Computed values

## AlB2-type YB2
r2SCAN results
volume: 12.1 Å³ per atom
experiment: volume 12.12 Å³/atom (diffraction)

## KNbO2 in P6_3/mmc, No. 194
PET-OMAD-S (machine-learned potential) results
remark: without LO-TO splitting
top optical phonon: 644 cm⁻¹